Computed values

Al₅InWO₁₂ [#1] (-0.5% biaxial strain parallel to (001)) was studied in DFT (PBEsol), where its calculated band gap equals 2.8 eV.
YInGeSiO₇ [#1] (+2% biaxial strain parallel to (001)) was studied in GLLB-SC, where its calculated smallest direct gap equals 5.654 eV.
Within DFT (PBE), Hf₃ZrTi₂N₆ [#6] (-0.75% biaxial strain parallel to (001)) is found to have a density of states within about 0.4 eV of the Fermi level of 0.367 states/eV per atom, an energy relative to the unstrained cell of 1.863 meV/atom and a mean in-plane stress, positive in tension of -3.520 GPa.
Within DFT (PBEsol), InLiMoO4 [Cm] is found to have a volume of 18 Å³ per atom.
Experiment gives ScYO3 (amorphous) a band gap of 6.0 eV (film). ScYO₃ [#161] was studied in revPBE, where its calculated band gap equals 4.7 eV.
Experimentally, PbTe (Fm-3m) has a bulk modulus of 40.9 GPa (cubic, 302 K). rock-salt PbTe [Fm-3m] was studied in GFN1-xTB (tight binding), where its bulk modulus equals 96 GPa.
A nanosheet of HfWSe₄ was studied in DFT (PBEsol), where its energy of formation equals -0.7 eV per atom.
Measurements on PbSe (Fm-3m) find a volume of 28.71 Å³/atom (diffraction). Within RPBE, PbSe [F-43m] is found to have a volume of 43 Å³ per atom.
Within PET-OMAD-S (machine-learned potential), ordered InP₀.₆As₀.₄ [#8] (+2.4% uniaxial deformation along [010]) is found to have a volume of 27 Å³ per atom.
Within DFT (r2SCAN), AlB2-type ZrB2 [P6/mmm] (+1.2% uniaxial strain along [11-20]) is found to have a lowest optical phonon at the zone centre (negative if imaginary) of 446.0 cm⁻¹.
VNiSi [#216] was studied in DFT (PBEsol), where its density of states within about 0.2 eV of the Fermi level equals 1.324 states/eV per atom, its mean Fermi velocity equals 1.450 10⁵ m/s, its spin polarisation near the Fermi level equals 77.56 %, its shear modulus (Hill average) equals 79.85 GPa, its Young's modulus (Hill average) equals 209.3 GPa and its elastic constant C11 equals 269.2 GPa.
HfZrNbN₃ [#164] was studied in PET-OMat-S (machine-learned potential), where its volume equals 12 Å³ per atom.
In the lab, unstrained BiSe (Fm-3m) shows a volume of 26.87 Å³/atom (diffraction). nevskite (BiSe) (-1% biaxial strain parallel to (0001)) was studied in r2SCAN+D3(BJ), where its volume equals 30 Å³ per atom.
Measurements on unstrained LaSO (Cmce) find a volume of 19.43 Å³/atom (diffraction). Within DFT (r2SCAN), LaSO [Cmce] (-0.75% uniaxial strain along [100]) is found to have a volume of 19 Å³ per atom.
Within DFT (PBE), ordered Ge₀.₅Si₀.₅O₂ [#14] is found to have a hole mass (harmonic mean over directions) of 1.342 m_e.
ZnP₄ [#92] (-2.4% uniaxial deformation along [100]) was studied in PBE0@PBE, where its calculated band gap equals 1.9 eV.
Lu₄Bi₃P [#221] (using the Lu₄Sb₃P cell parameters) was studied in PET-MAD-S 1.6 (machine-learned potential), where its longitudinal speed of sound in a polycrystal equals 3.558 km/s, its transverse speed of sound in a polycrystal equals 2.040 km/s and its elastic Debye temperature equals 228.2 K.
Cd7ZnSe8 [P3m1] was studied in DFT (PBEsol), where its energy of formation equals -0.6 eV per atom.
Within rSCAN, ZrPtGe₂ [#31] is found to have a density of states within about 0.2 eV of the Fermi level of 0.365 states/eV per atom.
When NaS (R-3m) is measured, the volume is 26.23 Å³/atom (diffraction). Within DFT (PBEsol), NaS [#221] is found to have a volume of 19 Å³ per atom.
ordered Hf₀.₂₅Ti₀.₇₅O₂ [#21] (+1.5% uniaxial deformation along [100]) was studied in DFT (PBEsol), where its calculated smallest direct gap equals 2.221 eV.
Measurements on AlN (F-43m) find a highest zone-centre phonon of 646 cm⁻¹ (film, infrared spectroscopic ellipsometry). wurtzite AlN [#186] (using the GaN cell parameters) was studied in r2SCAN+D3(BJ) (remark: without LO-TO splitting), where its top optical phonon equals 678 cm⁻¹.
Within PET-OMat-S (machine-learned potential), Hf₃VN₄ [#44] is found to have a lowest optical phonon at the zone centre (negative if imaginary) of 103.6 cm⁻¹.
Within PBE+D3(BJ), ordered Ge₂.₅Si₀.₅N₄ [#6] is found to have a calculated smallest direct gap of 2.147 eV.
RuMo₂Al [#225] was studied in MACE-MPA-0 (machine-learned potential), where its volume equals 15 Å³ per atom.
Within LDA (VWN), anatase HfO₂ (remark: doubtful: it includes the strain energy of another functional's geometry) is found to have an energy relative to the fluorite structure of 11.79 meV/atom.
MoVTe₄ [#187] was studied in DFT (PBE), where its density of states within about 0.2 eV of the Fermi level equals 0.193 states/eV per atom, its spin polarisation near the Fermi level equals -33.34 % and its largest spin moment on one atom equals 1.252 μB.
Cd4SeTe3 [P-4m2] was studied in PBEsol+D3(BJ) (remark: doubtful: it includes the strain energy of another functional's geometry), where its energy of formation equals -0.3 eV per atom.
Within rev-vdW-DF2, H₂SeO₄ [#19] (+1% uniaxial deformation along [010]) is found to have an energy relative to the unstrained cell of -0.002 meV/atom and a uniaxial stress, positive in tension of 0.361 GPa.
Zn₂AsBr [#166] was studied in MACE-MPA-0 (machine-learned potential), where its elastic constant C11 equals 68.06 GPa, its elastic constant C12 equals 44.07 GPa, its elastic constant C13 equals 32.02 GPa, its elastic constant C33 equals 79.29 GPa and its elastic constant C44 equals -2.54 GPa.
ordered Zr₀.₅Ti₀.₅Ir₂ [#216] was studied in DFT (PBE), where its volume equals 16 Å³ per atom.
PdNi₆AuIn₄ [#25] was studied in DFT (r2SCAN) (remark: doubtful: it includes the strain energy of another functional's geometry), where its energy of formation equals -0.1 eV per atom.